DFT results

Formula, Symmetry, Case, Method, Result, lab value
tetragonal BHg2LiSe4, #82, +3% (001) biaxial strain, r2SCAN+D3(BJ)-ATM, calculated smallest direct gap 0.808 eV, -
antifluorite dimagnesium silicide, -, "(110) in-plane biaxial strain of +3%, no out-of-plane cell relaxation", DFT-HSE06, calculated smallest direct gap 2.083 eV, unstrained Mg2Si (Fm-3m): smallest direct gap = 2.17 eV
rhombohedral GaIn3P3Sb, #160, uniaxial strain ∥ [1-100]: -1.5%, r2SCAN+SOC, calculated smallest direct gap 0.238 eV, -
tetragonal Ba2OTe, #129, cell parameters taken from Sr2OTe, DFT-HSE06, calculated smallest direct gap 2.288 eV, "Ba2OTe (P4/nmm): optical gap = 2.93 eV (for light polarised perpendicular to c, at an unstated temperature, by optical absorption, on a thin flake of a single crystal)"
monoclinic ordered Sn0.25Si0.75, #10, -, SCAN, calculated smallest direct gap 0.331 eV, -
tetragonal beryllium telluride, #136, "under uniaxial strain of +2% in the [110] direction, other dimensions fixed", HISS+SOC, calculated smallest direct gap 2.979 eV, "unstrained BeTe (zinc blende, F-43m): smallest direct gap = 4.1 eV (300 K, optical reflection)"
vacancy-ordered double perovskite cesium hexabromozirconate, #225, -, DFT-PBEsol, calculated smallest direct gap 2.742 eV, "Cs2ZrBr6 (Fm-3m): optical gap = 3.76 eV (nanostructure, UV-visible absorption onset)"
Cs2PtF4Cl2, I4/mmm, -, DFT-HSE06, calculated smallest direct gap 3.582 eV, -
trigonal Mg4S7SeZn4, #156, -, DD-RSH-CAM, calculated smallest direct gap 3.922 eV, -
monoclinic Ac2Te6Tl3Y, #12, -, DFT-HSE06, calculated smallest direct gap 2.137 eV, -
trigonal BaIO6Rh, #149, "+4.5% shear, axes [11-20] and [0001]", HISS+SOC, calculated smallest direct gap 4.454 eV, -
cubic strontium hexafluorozirconate, #225, -, DFT-HSE06, calculated smallest direct gap 9.337 eV; shear modulus (Hill average) 18.92 GPa; Young's modulus (Hill average) 50.35 GPa; Poisson's ratio (Hill average) 0.331, -
tetragonal yttrium orthoniobate, #88, uniaxial strain ∥ [001]: -1.5%, r2SCAN+D3(BJ), calculated smallest direct gap 4.498 eV, "YNbO4 (C2/c): optical gap = 4.4 eV (at an unstated temperature, from Tauc plots of transmittance, on a single crystal)"
orthorhombic FH3K2Mg, #71, under 1.5 GPa pressure, DD-PBE0, calculated smallest direct gap 6.832 eV, -
monoclinic BeS2Se2Zn3, #6, -, DFT (LDA), calculated smallest direct gap 1.603 eV, -
tetragonal CdF4Rb2, #139, -, r2SCAN+SOC, calculated smallest direct gap 5.508 eV, -
monoclinic GaIn3S2Se2, #8, under 3 GPa pressure, HSE06+D3(BJ), calculated smallest direct gap 1.703 eV, -
orthorhombic Ag2S2SiTe, #44, -, DFT-HSE06, calculated smallest direct gap 1.688 eV; hole mass (harmonic mean over directions) 0.357 m_e, -
orthorhombic scandium sesquisulfide, #71, cell parameters taken from Sc2Se3, DFT-r2SCAN, calculated smallest direct gap 2.119 eV, unstrained Sc2S3 (Fddd): band gap = 2.78 eV
orthorhombic iron diboride, #62, -, PBE0, calculated smallest direct gap 2.033 eV, -
monoclinic I2Se2Zr, #12, -1% (001) biaxial strain, r2SCAN+D3(BJ), calculated smallest direct gap 1.427 eV, -
rhombohedral cesium hexachloroantimonate(V), #148, +2.4% (0001) biaxial strain, DFT-HSE06, calculated smallest direct gap 3.393 eV, -
tetragonal Ga5InP6, #115, cell parameters taken from InGa5As6, DFT-HSE06, calculated smallest direct gap 1.490 eV, -
rhombohedral Hg2Mg2Te7Zn3, #160, -, DFT-HSE06, calculated smallest direct gap 1.247 eV, -